PBEsol run on Zr2CuSb3 [P-4m2], compare: mixture finished: volume in PBEsol = 21.40 Å³ per atom, formation energy in PBEsol = -0.517 eV per atom; vs experimental value: volume = 22.51 Å³/atom (diffraction)
r²SCAN run on Ca4GdSe5 [I4/mmm] finished: volume = 25.7 Å³/atom
phonons alone in PBEsol, at 300 K run on Sc3MgO [Pm-3m] finished: mean free path of electrons at 300 K = 9.3 nm
r2SCAN+rVV10 run on Mg2CdZnS4 [I-42m] finished: density = 3.31 g/cm³, energy above competing phases = 36 meV/atom, cohesive energy = 3.62 eV/atom
r²SCAN run on BaLa4Cu4FeO13 [P4/m] finished: density = 6.96 g/cm³, energy above competing phases = -13 meV/atom, cohesive energy = 5.65 eV/atom, states at Fermi level = 0.19 per eV per atom
Meep, on r2SCAN run on TiAl2Si [I4/mmm] finished: contrast of the mask's dense lines = 90.4 %, mask's difference in best focus between two pitches = 13.3 nm
HSE06 run on Ga2SnTe [I-42d] finished: calculated least direct gap = 0.58 eV
r2SCAN+rVV10 run on ordered Mg0.5Zn0.5Te [P-4m2] finished: density = 4.66 g/cm³, energy above competing phases = 21 meV/atom, cohesive energy = 2.89 eV/atom